crystal, symmetry, case, method, remark, calculated bandgap energy [eV], measured
Se4 Sn1 V1, #12, -, r2SCAN+rVV10, -, 0.0, -
Bi1 Sc1 Se2 Te1, #160, "2D form, number of layers: 2", PBE+D3(BJ), doubtful: the gap is so narrow that the bands may be crossed or inverted, 0.0, -
Br1 N1 Ti2, #187, "(11-20) surface plane, 7.7-Å-thick slab", DFT (PBE), -, 0.0, -
boron monophosphide, #187, "2D form, layer count 1", HSE06@PBE, -, 1.4, "bulk BP (F-43m): band gap = 2.2 eV (powder, optical spectroscopy)"